Computed values

Na2HgO2 (space group I4/mmm), +1.2% shear strain between [100] and [001] by GW (G₀W₀@PBEsol) => theoretical E_g^dir 3.628 eV
hcp Zn (space group P63/mmc) by SCAN => electronic density of states near the Fermi level (within about 0.2 eV) 0.169 states/eV per atom, Fermi-surface average of v_F 14.93 10⁵ m/s
ordered In1.5Al0.5O3 (space group Cm) by r2SCAN+D3(BJ) (remark: doubtful: it includes the strain energy of another functional's geometry) => enthalpy of formation -2.1 eV atom⁻¹
ordered Si0.5Ge0.5 (space group P63/mmc) by DFT-r2SCAN => electronic density of states near the Fermi level (within about 0.2 eV) 0.341 states/eV per atom, Fermi-surface average of v_F 11.58 10⁵ m/s, VRH shear modulus G 33.18 GPa, Young's modulus E in the Hill approximation 87.58 GPa, E − E(Cm) 463.0 meV/atom, Hill-averaged Poisson ratio 0.320
HgZn2PSb (space group P4mm) by DFT (LDA) (remark: doubtful: it relaxed to a cell whose proportions differ from the given one's by over 8%) => electronic density of states near the Fermi level (within about 0.2 eV) 0.259 states/eV per atom
Hf2Zr2Se4Te3S, 2D form by rSCAN => IP 5.3 eV
ThCr2Si2-type LaPd2As2, (001)-plane biaxial strain: +1% by DFT (LDA) => a-axis lattice constant 4.289 Å, unit cell dimension c 10.16 Å, density 8.911 g/cm3, mean NN distance 2.652 Å, min. La–1NN distance 3.277 Å, d_max from La to its first coordination shell 3.325 Å
YScNi2Ga10 (space group Pmmm) by DFT-r2SCAN (remark: doubtful: it includes the strain energy of another functional's geometry) => enthalpy of formation -0.5 eV atom⁻¹
8H-ZnS (space group P63mc) by BLYP+D3 => volume per atom 20 Å^3/atom; vs lab value: volume 19.71 Å³/atom (8-layer polytype, diffraction)
HfZrNbN3 (space group P3m1) by DFT-PBE => electronic density of states near the Fermi level (within about 0.2 eV) 0.354 states/eV per atom
CdHgAsCl (space group P3m1), pressure: 0.5 GPa by PBE+D3 => theoretical bandgap energy 0.0 eV
Ta2O5 (space group Pmmn) by PET-OMat-S (machine-learned potential) => volume per atom 14 Å^3/atom; vs lab value: Ta2O5 (Pmmm): volume 12.73 Å³/atom (diffraction)